Calculated properties

rhombohedral La$_{2}$CH (No. 166) by PBE+D3(BJ) (remark: doubtful: it includes the strain energy of another functional's geometry) -> E$_{form}$ -0.27 eV atom⁻¹
Al2Co (P4/mmm) by MACE-MPA-0 (machine-learned potential) -> E$_{form}$ -0.43 eV atom⁻¹
trigonal Ti$_{2}$HfCN$_{2}$ (No. 164) by GGA-PBE -> E$_{form}$ -1.49 eV atom⁻¹
orthorhombic Ag$_{3}$Al$_{4}$ (No. 38) by PET-MAD-S 1.6 (machine-learned potential) -> E$_{form}$ 0.06 eV atom⁻¹
monoclinic ordered GaP$_{0.8}$As$_{0.2}$ (No. 8) by SCAN (remark: doubtful: it includes the strain energy of another functional's geometry) -> E$_{form}$ -0.44 eV atom⁻¹
orthorhombic Sr$_{2}$VFeO$_{5}$ (No. 42) by PBE+U -> E$_{form}$ -2.63 eV atom⁻¹
orthorhombic ZrGeSi$_{2}$O$_{8}$ (No. 44) by GGA-PBEsol -> E$_{form}$ -2.55 eV atom⁻¹
triclinic CdVBiO$_{6}$ (No. 2) by GGA-PBEsol -> E$_{form}$ -1.44 eV atom⁻¹
cubic PtAg (No. 221) by GGA-PBEsol -> E$_{form}$ 0.19 eV atom⁻¹
rhombohedral LuGa$_{2}$AlO$_{6}$ (No. 146) by SevenNet-l3i5 (machine-learned potential) -> E$_{form}$ -2.54 eV atom⁻¹
Cu2PbGeS4 (I-4) by PET-MAD-S 1.6 (machine-learned potential) -> E$_{form}$ -0.38 eV atom⁻¹
MgAu2C2 (P-3m1) by r²SCAN (remark: doubtful: it includes the strain energy of another functional's geometry) -> E$_{form}$ 1.20 eV atom⁻¹
T-lanthanum copper oxide (No. 139) by GGA-PBE (remark: doubtful: it includes the strain energy of another functional's geometry) -> E$_{form}$ -2.69 eV atom⁻¹
trigonal CaMg$_{2}$Bi$_{2}$ (No. 164) by PET-OMat-S (machine-learned potential) -> E$_{form}$ -0.51 eV atom⁻¹
Li3In (I4/mmm) by GGA-PBEsol -> E$_{form}$ -0.25 eV atom⁻¹
tetragonal TiNbN$_{2}$ (No. 141) by GGA-PBE (remark: doubtful: it includes the strain energy of another functional's geometry) -> E$_{form}$ -1.35 eV atom⁻¹
trigonal TaSiC$_{2}$ (No. 156) by LAK (remark: doubtful: it includes the strain energy of another functional's geometry) -> E$_{form}$ -0.06 eV atom⁻¹
trigonal NaAu$_{3}$O$_{2}$ (No. 164) by MACE-MPA-0 (machine-learned potential) -> E$_{form}$ -0.31 eV atom⁻¹
orthorhombic Rb$_{2}$TiCl$_{4}$Br$_{2}$ (No. 44) by GGA-PBEsol -> E$_{form}$ -1.81 eV atom⁻¹
hexagonal LiCo$_{6}$In$_{3}$Sb$_{3}$ (No. 187) by r²SCAN (remark: doubtful: it includes the strain energy of another functional's geometry) -> E$_{form}$ 0.08 eV atom⁻¹
T1-phase sodium metaniobate by SevenNet-0 (machine-learned potential) -> E$_{form}$ -2.44 eV atom⁻¹ [expt.: NaNbO3 (orthorhombic perovskite, Pbcm): formation enthalpy = -1299 kJ/mol (powder, 298 K, oxide melt solution calorimetry with thermochemical cycle)]
monoclinic GaNbSe$_{4}$ (No. 10) by GGA-PBEsol (remark: doubtful: it includes the strain energy of another functional's geometry) -> E$_{form}$ -0.51 eV atom⁻¹
rhombohedral Hg2AsBr (R-3m, no. 166) by MACE-MPA-0 (machine-learned potential) -> E$_{form}$ -0.08 eV atom⁻¹
monoclinic PdRu$_{3}$GeSi$_{3}$ (No. 6) by r²SCAN -> E$_{form}$ -0.52 eV atom⁻¹
orthorhombic In$_{2}$NAs (No. 25) by PET-OMAD-S+D3(BJ) (machine-learned potential) -> E$_{form}$ 0.06 eV atom⁻¹
rhombohedral BiAlO$_{3}$ (No. 161) by GGA-PBEsol -> E$_{form}$ -2.17 eV atom⁻¹
MnHg2S3 (I-4m2) by MACE-MPA-0 (machine-learned potential) -> E$_{form}$ -0.29 eV atom⁻¹
monoclinic AgH$_{4}$InO$_{4}$ (No. 10) by SevenNet-l3i5+D3(BJ) (machine-learned potential) -> E$_{form}$ -0.96 eV atom⁻¹
tetragonal Cu$_{2}$ZnPbS$_{4}$ (No. 82) by r²SCAN -> E$_{form}$ -0.48 eV atom⁻¹
CuAl2-type CrSb2 (I4/mcm), spins ferromagnetic by LDA (remark: doubtful: it includes the strain energy of another functional's geometry) -> E$_{form}$ 0.20 eV atom⁻¹
tetragonal MnCo$_{2}$Al (No. 139) by GGA-PBEsol (remark: doubtful) -> E$_{form}$ -0.29 eV atom⁻¹ [expt.: MnCo2Al (alloy, Pm-3m): formation enthalpy = -110.4 kJ/mol (298 K, high-temperature direct synthesis calorimetry)]
orthorhombic Sc$_{2}$AlN$_{3}$ (No. 71) by MACE-MPA-0 (machine-learned potential) -> E$_{form}$ -1.63 eV atom⁻¹